| Crystal | Symmetry | Case | Theory | Remark | Top optical phonon [cm-1] | experiment |
|---|---|---|---|---|---|---|
| Ba3GeS4 | Pm-3m | - | MACE-MPA-0 (machine-learned potential) | without LO-TO splitting | 188 | - |
| CoFe7 | Immm | - | MACE-MPA-0 (machine-learned potential) | without LO-TO splitting | 275 | - |
| BaBrNSr | R3m | - | PET-MAD-S 1.6 (machine-learned potential) | without LO-TO splitting | 356 | - |
| zinc-blende CdTe | - | - | DFT (PBE) | without LO-TO splitting | 131 | highest zone-centre phonon = 141 cm⁻¹ (Raman scattering) |
| ordered GeS0.5Se1.5 | C2 | -0.8% uniaxial strain along [001] | DFT (PBE) | without LO-TO splitting | 347 | - |
| CGe2Si | P-4m2 | - | GFN1-xTB (tight binding) | without LO-TO splitting | 456 | - |
| Au3Cu3Sn2 | P-6m2 | - | PET-OMat-S (machine-learned potential) | without LO-TO splitting | 186 | - |
| AlCuI4 | - | two-dimensional (2D) nanosheet, +0.5% biaxial strain in its plane | DFT (PBE) | without LO-TO splitting | 287 | - |